First-principles data

PBEsol run on hexagonal lanthanum(III) oxide, -1.5% uniaxial strain along [1-100] finished: cell volume per atom = 15.9 Å³ per atom [experiment: unstrained La2O3 (Ia-3): volume = 18.62 Å³/atom (diffraction)]
r2SCAN run on yttrium nickel boride YNiB2 (Amm2), at 4 GPa finished: cell volume per atom = 13.2 Å³ per atom